| Formula | Symmetry | Case | Method | Remark | Result | observed |
|---|---|---|---|---|---|---|
| Zn4Cd8Se5S3Te4 | No. 1 | - | r2SCAN | - | formation energy per atom -0.70 eV/atom | - |
| sanmartinite (WZnO4) | - | (001)-oriented surface, film 9.9 angstroms in thickness | LDA | - | ionization potential 7.88 eV | - |
| Ta2ScLuO8 | No. 3 | molybdenum on the tantalum site (site 1 of 2), 1/4 substitution | PBE | - | unit-cell edge length a 4.905 angstrom; b-axis lattice constant 5.734 angstrom; lattice parameter c 5.170 angstrom; average of the 6 shortest interatomic distances from the doping site 2.001 angstrom; change in average atomic volume -0.513 % | - |
| ZrS2 (001) surface | No. 14 | film 15.6 angstroms in thickness | PBEsol | - | theoretical Eg 0.87 eV | bulk ZrS2 (1T, P-3m1): band gap 1.7 eV |
| Mo4S5Se3 | No. 156 | - | HSE06@PBE | - | theoretical widest DOS gap near the Fermi level EF 0.835 eV; theoretical E_gap (HOMO-LUMO) 0.835 eV | - |
| NbGaS2Se2 | No. 6 | neutral missing sulfur atom (2-fold site), 24-atom cell, μi = μi(pure element) | PBE+D3(BJ) | - | ΔEf 1.32 eV | - |
| VN | No. 194 | - | MACE-MPA-0 (machine-learned potential) | - | cell volume per atom 8.9 Å^3/atom | VN (Fm-3m): volume 8.79 Å³/atom (diffraction) |
| MoC | P63/mmc | - | PBE | - | D(E) averaged from about 0.2 eV below to about 0.2 eV above EF 0.394 states/eV per atom | - |
| Ga2Y | No. 191 | neutral gallium antisite on the yttrium site, gallium-rich, 24 atoms/cell | RPBE | doubtful: it includes the strain energy of another functional's geometry | ΔEf 1.50 eV | - |
| ZrHfS2Se2 | No. 8 | - | HSE06@PBE | - | theoretical Eg 1.28 eV | - |
| SnGe2Si2 | No. 8 | arsenic on the silicon site (site 3 of 4), 1/12 substitution | LDA | - | theoretical E_gap (HOMO-LUMO) 0.000 eV | - |
| GeSi5N8 | No. 166 | neutral germanium antisite on the silicon site (4-fold site), 28-atom cell, μi = μi(pure element) | PBE | doubtful: it includes the strain energy of another functional's geometry | ΔEf 2.20 eV | - |
| rock-salt ZnO | Fm-3m | (110) surface, 12.1 Å film | r2SCAN | - | surface energy 1.76 J/m2 | - |
| D03 AlFe3 (110) surface | - | film 6.1 angstroms in thickness | LDA | - | workfunction 5.02 eV | - |
| Hf2Sn2S3Te4Se | Pm | - | revPBE | doubtful: it includes the strain energy of another functional's geometry | ΔE_mix vs. Pm Hf2Sn2S3Se5 and Pm Hf2Sn2S3Te5 -10.13 meV per atom | - |
| CdGa2O4 | R3m | - | WC | - | theoretical Eg 1.46 eV | CdGa2O4 (Fd-3m): band gap 3.5 eV (powder, diffuse reflectance) |